{"compound": "cubic Li3Au", "space_group": "Fm-3m", "system": "gallium-for-lithium substitution (Ga_Li) (next to 8 Li), 1 in 24", "method": "GGA-PBEsol", "remark": "doubtful", "lattice constant a [Å]": 6.188, "mean distance from the doped site to its 8 nearest neighbours [Å]": 2.667}
{"compound": "NbWSe3Te", "space_group": "Pm", "system": "Sb substituting for Te (next to 3 W), 1 in 4", "method": "PBE+D3(BJ)", "lattice constant a [Å]": 5.893, "lattice constant b [Å]": 3.373, "lattice constant c [Å]": 12.92, "mean distance from the doped site to its 3 nearest neighbours [Å]": 2.768, "change in volume per atom [%]": -0.980}
{"compound": "L12 ScPd3", "measured": "a = 3.969 Å (diffraction)", "method": "GGA-PBEsol", "lattice constant a [Å]": 3.944, "density [g/cm³]": 9.856, "mean distance to the nearest neighbour [Å]": 2.789, "shortest distance between two atoms [Å]": 2.789}
{"compound": "monoclinic Cu2CdSnO4", "space_group": "C2/m", "method": "GGA-PBEsol", "lattice constant a [Å]": 11.75, "lattice constant b [Å]": 3.253, "lattice constant c [Å]": 5.906, "density [g/cm³]": 6.318, "mean distance to the nearest neighbour [Å]": 1.910, "β of the conventional cell [°]": 100.5}
{"compound": "MgCd5Se5Te", "space_group": "Cm", "method": "GGA-PBEsol", "lattice constant a [Å]": 14.37, "lattice constant b [Å]": 4.347, "lattice constant c [Å]": 12.21}
{"compound": "iron pyrite (FeS2)", "measured": "a = 5.4 Å (pyrite, polycrystal, natural mineral in ore, XRD Rietveld refinement)", "method": "r²SCAN", "lattice constant a [Å]": 5.403}
{"compound": "orthorhombic Ta2O5", "space_group": "Cmmm", "system": "fluorine-for-oxygen substitution (F_O) (site 1 of 3), 1 in 20", "method": "GGA-PBE", "lattice constant a [Å]": 3.861, "lattice constant b [Å]": 13.13, "lattice constant c [Å]": 3.911, "mean distance from the doped site to its 2 nearest neighbours [Å]": 2.042, "change in volume per atom [%]": 0.408}
{"compound": "monoclinic In2Al2AsSb3", "space_group": "Pm", "system": "germanium-for-aluminum substitution (Ge_Al) (site 1 of 4), 1 in 8", "method": "GGA-PBE", "lattice constant a [Å]": 9.057, "lattice constant b [Å]": 4.453, "lattice constant c [Å]": 12.51, "mean distance from the doped site to its 4 nearest neighbours [Å]": 2.707, "change in volume per atom [%]": 0.512}